DFT results

Compound	Symmetry	System	Theory	Remark	Result	measured
Ba2PbSiZn2	P-6m2, #187	-	HSE06 hybrid DFT	-	DOS within ~0.2 eV of E_F 0.237 states/eV per atom	-
CuV7	Im-3m, #229	-	PBEsol+DMFT	-	largest screened d-shell local moment in the paramagnetic phase 0.415 Bohr magnetons; largest instantaneous d-electron local moment 1.959 Bohr magnetons; m*/m_band 1.396	-
Ti4InO2S	P-6m2	-	DFT (PBEsol)	-	elastic stiffness coefficient c44 100.4 GPa; polycrystalline Poisson's ratio ν (Hill average) 0.285; longitudinal wave velocity of the polycrystalline aggregate 6.661 km/s; transverse wave speed c_T in a polycrystalline solid 3.655 km/s; elastic-constant Debye temperature T_D 515.4 K	-
CdGa4P4S	R3m	-	r2SCAN meta-GGA	-	mean atomic volume 21.1 Å3/atom	-
AgAlMo2Ru4	R-3m, #166	uniaxial strain ∥ [0001]: -3.6%	r2SCAN meta-GGA	without LO-TO splitting	top zone-centre optical mode 403 cm^-1	-
Cl6CsK2Rh	R-3, #148	P = 6 GPa	DFT (PBEsol)	without LO-TO splitting	top zone-centre optical mode 336 cm^-1	-
WMn2Ga	P4/mmm	-	MACE-MPA-0 (machine-learned potential)	-	mean atomic volume 13.1 Å3/atom	-
PtCoO2	R-3m	at 10 GPa	SevenNet-l3i5 (machine-learned potential)	-	mean atomic volume 10.3 Å3/atom	-
PdCo8	I4/mmm	+2% biaxial strain in the (001) plane	optB88-vdW	-	DOS within ~0.2 eV of E_F 1.178 states/eV per atom; electron spin polarization in an energy window around E_F -75.03 %; maximum spin magnetic moment on a single atom 1.685 Bohr magnetons	-
GaN	P42/mnm, #136	P = 12 GPa	HSEsol	-	theoretical bandgap energy 3.50 eV	GaN (P63mc) at ambient pressure: band gap = 3.39 eV (300 K)
monoclinic HfO2	P21/c, #14	uniaxial strain ∥ [001]: +1%	r2SCAN meta-GGA	-	theoretical lowest direct bandgap 4.675 eV	unstrained HfO2 (monoclinic, P21/c): smallest direct gap = 5.61 eV (powder, 300 K, diffuse reflectance)
C4Hf3Mg	Pm-3m, #221	-	r2SCAN meta-GGA	-	DOS within ~0.2 eV of E_F 0.582 states/eV per atom	-